Compound & Space group & Case & Theory & Remark & Result & experimental value \\
\hline
atokite (Pd3Sn) & - & +3% (111) biaxial strain, out-of-plane dimension fixed & DFT (r2SCAN) & - & mean nearest-neighbour distance 2.862 Å; minimum first-shell distance around Sn 2.862 Å; distance from tin to the furthest atom in its first coordination sphere 2.919 Å & - \\
In6AlSb3As4 & R3m & - & MACE-MPA-0 (machine-learned potential) & - & elastic stiffness constant C44 27.35 GPa; Poisson's ratio (Voigt–Reuss–Hill average) 0.329; speed of sound (longitudinal, polycrystalline) 3.464 km/s; transverse elastic wave velocity in the polycrystal 1.750 km/s; Debye temperature from elastic constants 199.7 K & - \\
Ca2Ta3O8 & C2/m & - & MACE-MPA-0 (machine-learned potential) & - & cell volume per atom 13.4 Å³ per atom & - \\
InSe2 & P-3m1 & - & MS-B86bl & - & cell volume per atom 24.4 Å³ per atom & - \\
CaSiF6 & R-3 & +2% uniaxial strain along [0001] & SevenNet-l3i5+D3(BJ) (machine-learned potential) & doubtful: this method may have relaxed the cell to another structure than the given one & cell volume per atom 15.7 Å³ per atom & - \\
MgCdPbHgSe4 & I-4 & at 3 GPa & hybrid DFT (HSE06) & - & length of lattice vector a 6.162 Å; lattice parameter c 12.28 Å; crystal density 6.128 g/cm^3; mean nearest-neighbour distance 2.604 Å; minimum first-shell distance around Se 2.536 Å; distance from selenium to the furthest atom in its first coordination sphere 2.885 Å & - \\
CsHgAlCl6 & P312 & - & PET-OMat-S (machine-learned potential) & - & bulk modulus 16 GPa & - \\
VFeCoAg & Pmmm & - & SevenNet-l3i5 (machine-learned potential) & - & cell volume per atom 13.3 Å³ per atom & - \\
CTe2 & Pbcn & at 1.5 GPa & GLLB-SC & - & hole effective mass (harmonic mean over directions) 0.239 m_0 & - \\
La2Co & R-3m & lattice parameters set to La2Rh values & DFT (r2SCAN) & - & density of states N(E) averaged over approximately E_F ± 0.2 eV 1.043 states/eV per atom; average v_F 3.477 10⁵ m/s & - \\
Ti5Mo4Co & P4/mmm & - & DFT-PBEsol & - & cell volume per atom 14.8 Å³ per atom & - \\
Nb2PtNi3 & Pmm2 & - & PET-OMat-S (machine-learned potential) & - & lowest ω_opt(Γ) (< 0 if imaginary) 84.51 cm-1 & - \\
Zr4Ti4CdAg3 & I4mm & - & DFT (r2SCAN) & - & heat of formation -0.06 eV atom⁻¹ & - \\
ZrSnS2Se2 & P3m1 & -2.4% biaxial strain in the (0001) plane & rev-vdW-DF2 & - & energy relative to the unstrained structure 12.99 meV per atom; ⟨σ_∥⟩ (tension positive) -3.659 GPa & - \\
ScFeC2 & Amm2 & - & PBEsol+SOC & - & density of states N(E) averaged over approximately E_F ± 0.2 eV 0.558 states/eV per atom; maximum local spin moment 0.825 μB; magnitude of the largest atomic orbital magnetic moment 0.024 μB & - \\
Sc2In2AlN5 & R-3m & R-3m order with 25% unlike pairs & hybrid DFT (HSE06) & doubtful: it includes the strain energy of another functional's geometry & energy difference ΔE with respect to the R-3m arrangement having 0% dissimilar-atom pairs 9.208 meV per atom & - \\
BaCd2P2 & P-3m1 & +3% (11-20) biaxial strain, out-of-plane dimension fixed & TPSS & - & calculated band gap E_g 0.56 eV & unstrained BaCd2P2 (P-3m1): band gap = 1.46 eV (powder, photoluminescence) \\
Ni2Cu2InBi & P-6m2 & - & SOGGA & - & cell volume per atom 14.7 Å³ per atom & - \\
NdGeSi & Cmcm & - & v2-sregTM & - & magnetic moment per atom 1.08 μB/atom & - \\
CdGe2O5 & P-1 & - & DFT-PBEsol & - & m_e* 0.23 m_0 & - \\
Mg4Pt2PdIn & R-3m & - & DFT (r2SCAN) & - & density of states N(E) averaged over approximately E_F ± 0.2 eV 0.263 states/eV per atom; G_H 34.57 GPa; modulus of elasticity (Hill average) 93.05 GPa; elastic stiffness constant C11 170.5 GPa; elastic stiffness constant C12 79.11 GPa; elastic stiffness constant C13 55.68 GPa & - \\
LaNa3Se3 & R-3 & - & DFT (r2SCAN) & - & heat of formation -1.65 eV atom⁻¹ & - \\
Zr2PtIr3Si4 & P-4m2 & - & DFT-PBEsol & - & lowest ω_opt(Γ) (< 0 if imaginary) 63.76 cm-1 & - \\
FeCoNi2 & Pmm2 & +1.5% shear strain between [001] and [100] & vdW-DF-C09 & - & magnetic moment per atom 1.36 μB/atom & - \\